[WC] chalcopyrite silver gallium disulfide (I-42d, #122), uniaxial strain ε = +1.5% along [001]: volume per atom = 21.3 Å³ per atom; vs observed: unstrained AgGaS2 (I-42d): volume = 21.15 Å³/atom (diffraction)
[r2SCAN] NaBeP (P4/nmm, #129): volume per atom = 15.6 Å³ per atom
[PBEsol] W3Mn (Fm-3m, #225): bulk modulus K = 277 GPa
[PET-OMAD-S+D3(BJ) (machine-learned potential)] TlMgInI2Br4 (C2): G_VRH = 6.63 GPa, E_VRH = 18.09 GPa, Voigt-Reuss-Hill Poisson ratio ν_VRH = 0.364, polycrystalline P-wave velocity = 2.449 km/s, transverse sound velocity v_t of the polycrystalline aggregate = 1.133 km/s, Debye temperature from elastic wave velocities = 118.8 K
[HSE06] Zr3Si (I4/mmm, #139): density of states within about 0.2 eV of the Fermi energy = 0.633 states/eV per atom, ⟨v_F⟩ = 4.360 10⁵ m/s
[PET-MAD-S 1.6+D3(BJ) (machine-learned potential)] Ag2HgSiS2Se2 (Fmm2, #42) (remark: without LO-TO splitting): highest optical phonon frequency at Γ = 477 cm-1
[HSE06] TaNbSi (Fmmm): ΔH_f = -0.69 eV per atom
[r2SCAN] Si3Ge2Sn (I-4m2, #119): electron effective mass = 0.28 m₀
[SevenNet-l3i5 (machine-learned potential)] ScSbNi2O6 (R3, #146), biaxial ε_∥ = -1.5%, (11-20) plane (remark: not the ground state): lowest optical phonon frequency at Γ (imaginary shown as negative) = 157.4 cm-1
[HISS+SOC] AgGaAl5 (P4/mmm, #123) (remark: doubtful): density of states within about 0.2 eV of the Fermi energy = 0.334 states/eV per atom
[r²SCAN+D3(BJ)-ATM] La2AgP2O (C2/m): volume per atom = 21.0 Å³ per atom
[r2SCAN] Pb3S2Se (Cmcm, #63): ΔH_f = -0.68 eV per atom
[CAM-B3LYP] Mg2STe (P3m1, #156), biaxial ε_∥ = +0.75%, (0001) plane: theoretical minimum direct band gap = 5.091 eV, strain energy per atom = 0.827 meV atom⁻¹, avg. in-plane stress (+ = tension) = 0.721 GPa
[r2SCAN] Li2CaMgCl6 (R3, #146) (remark: doubtful): electron effective mass = 1.30 m₀
[r2SCAN] anti-CdI2-type Ti2O (P-3m1), +3% shear strain between [11-20] and [1-100]: density of states within about 0.2 eV of the Fermi energy = 0.326 states/eV per atom, ⟨v_F⟩ = 4.155 10⁵ m/s, strain energy per atom = 4.499 meV atom⁻¹, shearing stress (τ) = 3.940 GPa
[BEEF-vdW] YPt2Ag (I4/mmm, #139): density of states within about 0.2 eV of the Fermi energy = 0.288 states/eV per atom, ⟨v_F⟩ = 7.419 10⁵ m/s
[HSE06] In2GeTe (I-42d, #122), biaxial ε_∥ = -0.8%, (001) plane: theoretical minimum direct band gap = 0.435 eV
[rVV10] HfZr3SSe7 (P3m1): G_VRH = 22.83 GPa, E_VRH = 56.57 GPa, c11 = 110.7 GPa, c12 = 24.40 GPa, c13 = 11.70 GPa
[r2SCAN] ScHfW4 (F-43m): theoretical VBM–CBM gap = 0.00 eV
[PBEsol] Rb2BaSn2Te4 (C2/m, #12) (remark: doubtful): ε(0) = 16.3
[LDA] Pb2HgSnSe4 (P2/m, #10): lowest optical phonon frequency at Γ (imaginary shown as negative) = 32.28 cm-1
[HSE06] Ti3W2V (P4/mmm, #123) (remark: not the ground state; doubtful: it relaxed to a cell whose proportions differ from the given one's by over 8%): theoretical VBM–CBM gap = 0.00 eV
[CHGNet 0.3.0+D3(BJ) (machine-learned potential)] zinc-blende cadmium(II) telluride, biaxial ε_∥ = -1%, (111) plane: strain energy per atom = 0.160 meV atom⁻¹, avg. in-plane stress (+ = tension) = -0.052 GPa
[PBEsol] BeHg2Zn2Te5 (R3m, #160): theoretical minimum direct band gap = 0.320 eV